{"formula": "In4SbPBi2", "sg": "I-4, No. 82", "xc": "HSE06", "theoretical band gap [eV]": 0.00}
{"formula": "Ga2AlBN4", "sg": "P-42m, No. 111", "case": "biaxially strained by +0.75% in the (001) plane", "xc": "r2SCAN", "lattice constant a [Å]": 4.285, "lattice constant c [Å]": 4.222, "density [g/cm³]": 4.997, "mean distance to the nearest neighbour [Å]": 1.752, "shortest distance from B to its first shell of neighbours [Å]": 1.651, "longest distance from B to its first shell of neighbours [Å]": 1.651}
{"formula": "gallium vanadate (GaVO4)", "sg": "I-4, No. 82", "xc": "PBEsol", "formation energy [eV per atom]": -2.19}
{"formula": "CuCdGaS3", "sg": "Cm, No. 8", "case": "biaxially strained by -1.5% in the (001) plane", "xc": "r2SCAN", "volume [Å³ per atom]": 20.4}
{"formula": "Ga2AlP3", "sg": "Cmc2_1, No. 36", "xc": "HISS", "theoretical band gap [eV]": 2.63}
{"formula": "TaNi6In", "sg": "P4/mmm, No. 123", "xc": "PBEsol", "remark": "without LO-TO splitting", "highest zone-center phonon frequency [cm⁻¹]": 264}
{"formula": "Al4S4IClBr2", "sg": "P1", "xc": "HSE06+D3", "volume [Å³ per atom]": 28.7}
{"formula": "K2Ca2SbAs", "sg": "P4mm, No. 99", "xc": "DD-r2SCANH", "theoretical band gap [eV]": 2.76}
{"formula": "SrCd2Br5Cl", "sg": "Cm, No. 8", "xc": "r2SCAN", "remark": "without LO-TO splitting", "highest zone-center phonon frequency [cm⁻¹]": 193}
{"formula": "K2CaCdBi2", "sg": "P-4m2", "xc": "PET-OMat-S (machine-learned potential)", "formation energy [eV per atom]": -0.54}
{"formula": "KAlSeTe", "sg": "I2_12_12_1, No. 24", "case": "ε_[010] = +1.2%, uniaxial", "xc": "HSE06", "volume [Å³ per atom]": 33.1}
{"formula": "B4PAsSb2", "sg": "I-42m, No. 121", "case": "biaxially strained by +1.5% in the (001) plane", "xc": "SevenNet-l3i5 (machine-learned potential)", "energy relative to the unstrained cell [meV/atom]": 4.476, "mean in-plane stress, positive in tension [GPa]": 3.112}
{"formula": "KY2NbO6", "sg": "C2/m, No. 12", "xc": "MACE-MPA-0 (machine-learned potential)", "remark": "without LO-TO splitting", "highest zone-center phonon frequency [cm⁻¹]": 752}
{"formula": "α-O", "sg": "C2/m", "case": "at 1.5 GPa", "xc": "rev-vdW-DF2", "remark": "without LO-TO splitting", "highest zone-center phonon frequency [cm⁻¹]": 1556}
{"formula": "ZrMoC2", "sg": "P63/mmc", "xc": "r2SCAN", "density [g/cm³]": 7.675, "mean distance to the nearest neighbour [Å]": 2.231, "lattice constant a [Å]": 3.151, "lattice constant c [Å]": 10.63, "mean distance from the Zr site to its 6 nearest neighbours [Å]": 2.299}
{"formula": "C40 CrSi2", "sg": "P6222", "xc": "r2SCAN", "lowest optical phonon at the zone centre (negative if imaginary) [cm⁻¹]": 210.6, "mean lattice thermal conductivity at 300 K [W/(m K)]": 27.02, "lattice thermal conductivity across the c axis at 300 K [W/(m K)]": 24.14, "lattice thermal conductivity along the c axis at 300 K [W/(m K)]": 32.79, "mean lattice thermal conductivity at 300 K with a single isotope of each element [W/(m K)]": 28.77, "lab value": "thermal conductivity 11.7 W/(m K) (polycrystal, 94% dense, 300 K, less the electrons' part, laser flash), thermal conductivity 10.5 W/(m K) (single crystal, in the basal plane, 300 K, less the electrons' part), thermal conductivity 14.5 W/(m K) (single crystal, along c, 300 K, less the electrons' part)"}